First-principles data

Q: What does DFT-r2SCAN give for copper oxide (CuO) (Pca21) (fixed SnO cell)?
A: The density of electronic states g(E) within roughly 0.4 eV on either side of the Fermi level is 0.377 states/eV per atom, the near-EF spin polarization is -47.04 % and the highest spin moment of any atom is 0.540 μB.
In experiments on unstrained CuO (C2/c), the ordered moment is 0.65 μB (for Cu).

Q: What does GFN1-xTB (tight binding) give for Ge5Si3 (Cm)?
A: The lowest zone-centre optic mode frequency (negative when imaginary) is 58.82 cm^-1.

Task: estimate the SevenNet-0 (machine-learned potential) result for gallium aluminum arsenide (Ga2Al3As5) (Cm).
Answer: cell volume per atom 23.6 A^3/atom

Task: estimate the DFT-r2SCAN result for TaTiCN (Pmn21).
Answer: ρ(300 K) 34.2 μΩ·cm

Task: estimate the TASK result for silver sodium yttrium chloride (AgNa2YCl6) (R3) (remark: doubtful).
Answer: hole eff. mass (directional harmonic avg.) 3.672 mₑ

Q: What does DFT-PBEsol give for cesium lead antimonide (CsPbSb) (R3m)?
A: The formation energy per atom is -0.29 eV/atom.

Q: What does optB86b-vdW give for SrPb5Te6 (C2/m)?
A: The calculated Eg (direct) is 1.095 eV.

Task: estimate the DFT (LDA) result for the Mg-Ga compound MgGa5 (R32).
Answer: density of electronic states g(E) within roughly 0.2 eV on either side of the Fermi level 0.348 states/eV per atom

Task: estimate the optB88-vdW result for Zn2SeTe (P3m1) (remark: doubtful: it includes the strain energy of another functional's geometry).
Answer: formation energy per atom -0.54 eV/atom

Task: estimate the r2SCAN+rVV10 result for GeSe2 (P63mc) (-1.5% biaxial strain in the (0001) plane).
Answer: cell length a 3.543 angstrom, length of lattice vector c 12.40 angstrom, crystal density 5.680 g/cm3, mean nearest-neighbor separation 2.540 angstrom, shortest center-to-vertex distance in the Se coordination polyhedron 2.539 angstrom and longest Se–neighbour distance in the first coordination sphere 2.541 angstrom
In the lab, unstrained GeSe2 (layered, α-GeS2 type, P21/c) shows a density of 4.39 g/cm³.

Q: What does DFT-r2SCAN give for Ba2HgAsSb (P21/m) (remark: doubtful)?
A: The electron effective mass m* is 0.27 mₑ.

Q: What does DFT-HSE06 give for Sn2SeTe (Pmmn)?
A: The formation energy per atom is -0.26 eV/atom.

Task: estimate the PET-OMat-S (machine-learned potential) result for lithium calcium arsenide (LiCaAs) (P63/mmc).
Answer: bulk elastic modulus 45 GPa

Q: What does DFT-PBEsol give for potassium thallium indium fluoride (KTl2InF4) (Pm)?
A: The lowest zone-centre optic mode frequency (negative when imaginary) is -90.75 cm^-1, the relative permittivity εr (electronic contribution, averaged over directions) is 4.360 and the isotropically averaged refractive index n(λ → ∞) is 2.088.

Task: estimate the rVV10 result for zirconium niobium tantalum sulfide (ZrNb2TaS8) (P3m1).
Answer: bulk elastic modulus 48 GPa

Q: What does DFT-HSE06 give for GeSi3 (P-4m2) (ε_biax = +1.5% in the (001) plane)?
A: The calculated band gap Eg is 0.89 eV.

Q: What does PET-OMAD-S (machine-learned potential) give for InAlBSb3 (Pmn21)?
A: The bulk elastic modulus is 56 GPa.

Task: estimate the SevenNet-l3i5+D3(BJ) (machine-learned potential) result for Cu2TeF6 (P-31m).
Answer: lowest zone-centre optic mode frequency (negative when imaginary) -85.13 cm^-1

Q: What does r2SCAN+rVV10 give for alpha-SnS (at 1 GPa)?
A: The cell volume per atom is 23.9 A^3/atom.
Experiment gives SnS (Pnma) at ambient pressure a volume of 24.31 Å³/atom (diffraction).

Q: What does SOGGA give for Zn6Te5O (Pm)?
A: The formation energy per atom is -0.39 eV/atom.

Q: What does SevenNet-l3i5+D3(BJ) (machine-learned potential) give for KSnFI2 (P21/m) (ε_biax = +3% in the (001) plane) (remark: doubtful: it relaxed to a cell whose proportions differ from the given one's by over 8%)?
A: The E(ε) − E(0) is 2.965 meV atom⁻¹ and the mean in-plane stress (negative in compression) is 0.480 GPa.

Q: What does DFT-PBEsol give for PbGe2Si2 (R3m)?
A: The lowest zone-centre optic mode frequency (negative when imaginary) is 30.15 cm^-1.

Task: estimate the DFT-PBEsol result for HgZn4S3Te2 (Imm2).
Answer: calculated band gap Eg 0.29 eV

Q: What does DFT (LDA) give for Mg2RhAl3 (R-3m)?
A: The density of electronic states g(E) within roughly 0.4 eV on either side of the Fermi level is 0.346 states/eV per atom.

Q: What does PET-OMat-S (machine-learned potential) give for Zn5Ge (C2/m) (remark: without LO-TO splitting)?
A: The maximum zone-center phonon frequency (no LO-TO splitting) is 181 cm^-1.

Task: estimate the HISS+SOC result for Ta2GeB (P63/mmc).
Answer: cell volume per atom 14.5 A^3/atom

Task: estimate the HISS+SOC result for Re3Si4 (I4/mmm) (at 8 GPa).
Answer: density of electronic states g(E) within roughly 0.2 eV on either side of the Fermi level 0.279 states/eV per atom

Task: estimate the r2SCAN+rVV10+SOC result for PbZnSSe (P63mc) (at 1 GPa).
Answer: calculated Eg (direct) 1.588 eV

Q: What does HSE06+D3 give for InGa3Te3Se (P3m1) (ε_biax = -0.75% in the (0001) plane)?
A: The calculated band gap Eg is 1.24 eV.

Q: What does DFT-HSE06 give for rubidium lithium zinc telluride (RbLiZnTe2) (P3m1)?
A: The calculated Eg (direct) is 1.622 eV.

Task: estimate the DFT-HSE06 result for magnesium zinc cadmium oxide (Mg2Zn2CdO5) (Cm).
Answer: bulk elastic modulus 127 GPa

Task: estimate the DFT-PBEsol result for CsKSe6At2 (R3).
Answer: calculated band gap Eg 1.20 eV